Computed values

PW91 run on ZrTi4N5 (I4/m), (001) surface, 4.3 Å thick film (remark: doubtful) finished: DOS within ~0.2 eV of E_F = 0.387 states/eV per atom
MEAM (force field) run on NiCu4 (C2/m), (001) surface, 16.3 Å film finished: surface energy γ = 1.41 J/m^2
GGA-PBEsol run on InSb3Se4S2, nanosheet finished: formation energy = -0.32 eV per atom
revTPSS run on C15 ZrMo2 (Fd-3m) finished: DOS within ~0.4 eV of E_F = 0.616 states/eV per atom
GGA-PBEsol run on AlCu, (11-20) slab, thickness ≈ 8 Å, In substituted for the outermost Al finished: WF = 4.13 eV
SevenNet-l3i5 (machine-learned potential) run on InGa2AlO6 (R3) finished: incompressibility = 187 GPa
HSE06@PBE run on Hf3S5Se (Cm), sheet, 1 layer finished: theoretical direct band gap = 2.035 eV [experimental value: bulk Hf3S5Se (alloy, P-3m1): band gap = 1.73 eV (300 K, optical absorption edge)]
PBE+D3(BJ) run on Hf3SnSe3S5 (Cm) finished: atomic volume = 23.0 A^3/atom
LDA run on Rb2Sn2O3 (R-3m) finished: unit-cell edge length a = 6.016 angstrom, c-axis length = 14.49 angstrom, crystallographic density D_x = 5.005 g/cm³, average nearest-neighbor distance = 2.309 angstrom, average distance from Rb to its 6 nearest neighbors = 2.991 angstrom [experimental value: a = 6.086, c = 15.101 Å (diffraction)]
r²SCAN run on Ga3P2As (P3m1), (11-20) surface, 7.8 Å thick film (remark: doubtful: it includes the strain energy of another functional's geometry) finished: surface energy γ = 0.81 J/m^2
r²SCAN run on InSb-I, (110) surface, 11.6 Å thick film finished: electron affinity (EA) = 3.89 eV [experimental value: electron affinity = 4.59 eV (single crystal, (110) face, photoelectric threshold minus gap)]
PET-OMat-S (machine-learned potential) run on TaNbO5 (Cm), (010) surface, 3.8 Å thick film finished: surface energy γ = 0.52 J/m^2
vdW-DF-cx run on ZrPtGe2 (Pmn2_1) finished: theoretical electronic band gap = 0.00 eV
PET-OMAD-S (machine-learned potential) run on Ru2GaP (P21) finished: lowest q = 0 optical phonon frequency ν_opt (minus sign if imaginary) = 127.5 1/cm
PET-OMat-S (machine-learned potential) run on Hf4Zr2TiIrSi8 (Pm) finished: isotropic shear modulus μ (Hill approximation) = 77.17 GPa, VRH-averaged elastic modulus E = 197.6 GPa, maximum zone-centre phonon frequency ω_max of the modelled cell = 413.7 1/cm, ΔH_mix relative to Hf4Ti3IrSi8 (Pm) and Hf4Zr3IrSi8 (Pm) = 7.097 meV per atom, VRH Poisson's ratio = 0.281, longitudinal sound velocity v_l (polycrystalline) = 5.453 km/s
WC run on Ge2N2O (Cmc21), (010) surface, 5.8 Å film (remark: doubtful: it includes the strain energy of another functional's geometry) finished: surface energy γ = 1.58 J/m^2
GGA-PBE run on Li4SiO4 (Cmcm) finished: incompressibility = 91 GPa
GGA-PBE run on Li2GaPTe, (110) film, about 10 Å thick (on the ordered crystal's own axes) finished: unit-cell edge length a = 5.123 angstrom, b-axis lattice constant = 7.803 angstrom, average nearest-neighbor distance = 2.539 angstrom, thickness between the outermost atoms = 7.864 angstrom
GGA-PBEsol run on Ta4Nb2CN2 (P1) finished: formation energy = -0.95 eV per atom
RPBE run on Nb2C, (10-10) slab, thickness ≈ 8 Å, Ta substituted for the outermost Nb finished: DOS within ~0.2 eV of E_F = 0.928 states/eV per atom
GGA-PBEsol run on Zr2NC (R-3m), (11-20) surface, 8.2 Å thick film finished: WF = 3.13 eV
GGA-PBE run on CdHgZnTe3 (Imm2) finished: unit-cell edge length a = 4.578 angstrom, b-axis lattice constant = 4.584 angstrom, c-axis length = 19.50 angstrom
r²SCAN run on In4Ga19GeAs24 (P3m1) (remark: doubtful) finished: maximum spin magnetic moment on a single atom = 0.046 μB
PBE+D3(BJ) run on NbWMoS6 (Cm), nanosheet, 2-layer slab finished: cleaving energy = 0.62 J/m^2